DFT results

Within HSE, cotunnite-type lead(II) bromide is found to have a calculated band gap of 4.05 eV. As measured, PbBr2 (Pnma) has an optical gap of 3.93 eV (8 K, two-photon excitation spectroscopy).
Within DFT-LDA, PtPdScY in Amm2, no. 38 (lattice fixed to that of YScPdCu) is found to have a calculated band gap of 0.00 eV.
SrNa2SiO4 in I-42m, no. 121 was studied in SCAN, where its calculated band gap equals 4.60 eV.
Within TPSSh, InNa2KCl6 in R-3, no. 148 is found to have a calculated band gap of 4.92 eV.
Within HSE, Sn2PtS3Se3 in Cm is found to have a calculated band gap of 1.65 eV.
Within evGW0@r2SCAN, fluorite-type SrCl2 in Fm-3m (-0.8% uniaxial strain along [110]) is found to have a calculated band gap of 8.21 eV. In the lab, unstrained SrCl2 (Fm-3m) shows a band gap of 7.5 eV (Cl K and L2).
Within HISS, BaPt2Zn2 in I4/mmm is found to have a calculated band gap of 0.00 eV.
CdInF3 in Pm-3m, no. 221 was studied in evGW@r2SCAN, where its calculated band gap equals 6.17 eV.